Simulation summary

Within DFT (PBEsol), tetragonal Au₄Si in No. 121 (-1.5% [110] uniaxial strain) is found to have a calculated bandgap energy of 0.00 eV.
orthorhombic TiPt₄Al in No. 65 (under biaxial strain of +3% in the (001) plane, other dimensions fixed) was studied in DFT (r2SCAN), where its lowest zone-center optical phonon frequency (negative if imaginary) equals 40.96 cm-1.
Within DFT (PBEsol), trigonal NaScS₂O₈ in No. 164 is found to have a formation energy from the elements of -2.10 eV per atom.
orthorhombic NiB in No. 63 (shear strain of +4.5% between the [010] and [100] directions) was studied in BEEF-vdW (remark: without LO-TO splitting), where its highest optical phonon frequency at Γ equals 794 cm-1.
Ta2WV in P4/mmm was studied in HISS+SOC, where its DOS within ~0.2 eV of EF equals 0.940 states/eV per atom and its mean Fermi velocity ⟨vF⟩ equals 4.693 10⁵ m/s.
Within vdW-DF-cx, orthorhombic CaY₂O₄ in No. 63 is found to have a calculated bandgap energy of 3.04 eV.
Within HISS, cubic CdHfF₆ in No. 225 (at 16 GPa) is found to have a calculated bandgap energy of 8.89 eV.
When unstrained ZnS (zincblende, F-43m) is measured, the band gap is 3.68 eV (300 K). zinc-blende ZnS (+0.8% (110) biaxial strain) was studied in GW (G0W0 from r2SCAN), where its calculated bandgap energy equals 3.50 eV.
Within Tersoff (force field), orthorhombic ordered Ge₀.₇₅Si₀.₂₅ in No. 51 (-3% (010) biaxial strain) (remark: without LO-TO splitting) is found to have a highest optical phonon frequency at Γ of 461 cm-1.
tetragonal PbAgO₂ in No. 123 was studied in DFT (PBEsol), where its ρ_calc equals 9.672 g/cm³, its avg. NN distance rNN equals 2.249 Å, its cell parameter a equals 4.200 Å, its c-axis lattice parameter equals 3.378 Å and its avg. NN distance at the Pb site (8 neighbors) equals 2.695 Å.
Experiment gives SnO2 (P42/mnm) a band gap of 3.6 eV (0 K). Within mBJ, orthorhombic SnO₂ in No. 40 is found to have a calculated bandgap energy of 4.83 eV.
Within hybrid DFT (HSE06), rhombohedral Zr₂VAl₃ in No. 166 (-2.4% [0001] uniaxial strain) is found to have a calculated bandgap energy of 0.00 eV.
Ti3ZnGa3Ge2 in P-62m was studied in OFR2, where its calculated bandgap energy equals 0.00 eV.
As measured, Sb2S3 (Pnma) has a volume of 24.22 Å³/atom (128 K, diffraction). stibnite (Sb₂S₃) in No. 62 was studied in SCAN+rVV10, where its average volume per atom equals 24.5 Å^3/atom.
Au2Ag2In3Sn5 in Fmm2 was studied in WC, where its average volume per atom equals 24.7 Å^3/atom.
Within SevenNet-0 (machine-learned potential), tetragonal AuCuAl₂Se₄ in No. 82 is found to have a lowest zone-center optical phonon frequency (negative if imaginary) of 18.68 cm-1.
Al7PSb6 in I-4m2 was studied in DFT (r2SCAN), where its electron effective mass m* equals 0.28 m_0.
triclinic Ga₄In₂N₂SbAs₃ in No. 1 was studied in hybrid DFT (HSE06), where its formation energy referenced to the Imm2 phases of Ga₂InNSb₂ and Ga₂InNAs₂ equals 14.33 meV atom⁻¹.
As measured, unstrained SnS (Pnma) has a thermal conductivity of 3.03 W/(m K) (single crystal, 298 K, lattice part, before Se alloying). alpha-SnS (-2% [001] uniaxial strain) was studied in DFT (PBEsol) (remark: doubtful: it relaxed to a cell whose proportions differ from the given one's by over 8%), where its lowest zone-center optical phonon frequency (negative if imaginary) equals 34.90 cm-1, its average lattice thermal conductivity at 300 K equals 1.947 W/(m·K) and its orientation-averaged phonon thermal conductivity at 300 K for isotopically pure material equals 1.969 W/(m·K).
SrCr2Sb2 in P-3m1 was studied in HSE12s, where its elastic modulus C13 equals 28.97 GPa, its elastic modulus C33 equals 69.77 GPa, its elastic modulus C44 equals 23.03 GPa, its largest single-site spin moment (m_max) equals 4.112 Bohr magnetons, its ν_VRH equals 0.303 and its longitudinal sound speed in the polycrystalline material equals 3.765 km/s.
rhombohedral TaNbCo₃Cu in No. 160 was studied in LDA (VWN), where its DOS within ~0.2 eV of EF equals 1.226 states/eV per atom.
hexagonal Ni₆InSb in No. 187 (using the Pd₆InSb cell parameters) was studied in MS2, where its DOS within ~0.2 eV of EF equals 1.261 states/eV per atom.
Within DFT (r2SCAN), half-Heusler ZrRuSb is found to have an average volume per atom of 21.0 Å^3/atom.
trigonal ZrHfNbN₃ in No. 156 was studied in DFT (PBEsol), where its DOS within ~0.2 eV of EF equals 0.342 states/eV per atom, its GH equals 167.4 GPa, its VRH-averaged elastic modulus E equals 421.6 GPa, its elastic modulus C11 equals 498.6 GPa, its elastic modulus C12 equals 158.4 GPa and its elastic modulus C13 equals 214.8 GPa.